{"formula": "Na2Ca11Mg21Ga2O36", "sg": "P-3m1, No. 164", "xc": "PBE0", "calculated band gap [eV]": 5.73}
{"formula": "Y3Ag2In", "sg": "P-3m1, No. 164", "xc": "r2SCAN", "calculated band gap [eV]": 0.00}
{"formula": "RbLa4InTe4", "sg": "P2/m", "xc": "r²SCAN+rVV10", "calculated band gap [eV]": 0.00}
{"formula": "Ti4C3Sb", "sg": "P63/mmc, No. 194", "xc": "r2SCAN", "calculated band gap [eV]": 0.00}
{"formula": "Pr2SeS2", "sg": "Pnma, No. 62", "xc": "HSE06+D3", "remark": "4f levels left out", "calculated band gap [eV]": 1.06}
{"formula": "RbK2PrV2O8", "sg": "P-3m1, No. 164", "xc": "HSE06", "remark": "4f levels left out", "calculated band gap [eV]": 4.98}
{"formula": "Sc2TeSe2", "sg": "R-3m", "xc": "HSE06+D3", "calculated band gap [eV]": 1.60}
{"formula": "WMoS4", "sg": "P-6m2, No. 187", "xc": "HSE06", "calculated band gap [eV]": 1.44, "measured": "WMoS4 (alloy, P63/mmc): band gap 1.4 eV (photoluminescence at ambient conditions)"}